First-principles data

We ran r2SCAN on TiBa2Si2O8 [P4bm, #100] and found that its optical dielectric constant calculated with r2SCAN is 3.16.
We ran r2SCAN on Sr3CdZn5O9 [Cc] and found that its optical dielectric constant calculated with r2SCAN is 3.90.
When YAlSe3 [Pm] is calculated with r2SCAN, the optical dielectric constant calculated with r2SCAN is 5.51.
When InLiS2 [Pna21, #33] is calculated with r2SCAN, the optical dielectric constant calculated with r2SCAN is 4.59.
We ran r2SCAN on AlHgS2 [P21/c, #14] and found that its optical dielectric constant calculated with r2SCAN is 6.18.
We ran r2SCAN on CsH2F3 [C2, #5] and found that its optical dielectric constant calculated with r2SCAN is 1.87.
When Cr2TlRbO8 [C2/m, #12] is calculated with r2SCAN, the optical dielectric constant calculated with r2SCAN is 3.57.
When rhombohedral BiI3 [R-3, #148] is calculated with r2SCAN, the optical dielectric constant calculated with r2SCAN is 5.81. Experimentally, BiI3 (R-3) has an electronic permittivity of 6.4 (along c).
We ran r2SCAN on NbBaKO4 [Cm, #8] and found that its optical dielectric constant calculated with r2SCAN is 4.10.
We ran r2SCAN on LiSrF3 [Pm-3m] and found that its optical dielectric constant calculated with r2SCAN is 2.33.
We ran r2SCAN on tetragonal scheelite VBiO4 and found that its optical dielectric constant calculated with r2SCAN is 6.46.
We ran r2SCAN on RbGeBr3 [Pna21, #33] and found that its optical dielectric constant calculated with r2SCAN is 4.06.
We ran r2SCAN on PtNa2H6 [Fm-3m, #225] and found that its optical dielectric constant calculated with r2SCAN is 3.13.
We ran r2SCAN on Tl8B2Se6BrCl [P1, #1] and found that its optical dielectric constant calculated with r2SCAN is 7.12.
We ran r2SCAN on HgI2 [I-42d] and found that its optical dielectric constant calculated with r2SCAN is 5.35.
When CaBaCl8 [C2/m, #12] is calculated with r2SCAN, the optical dielectric constant calculated with r2SCAN is 3.07.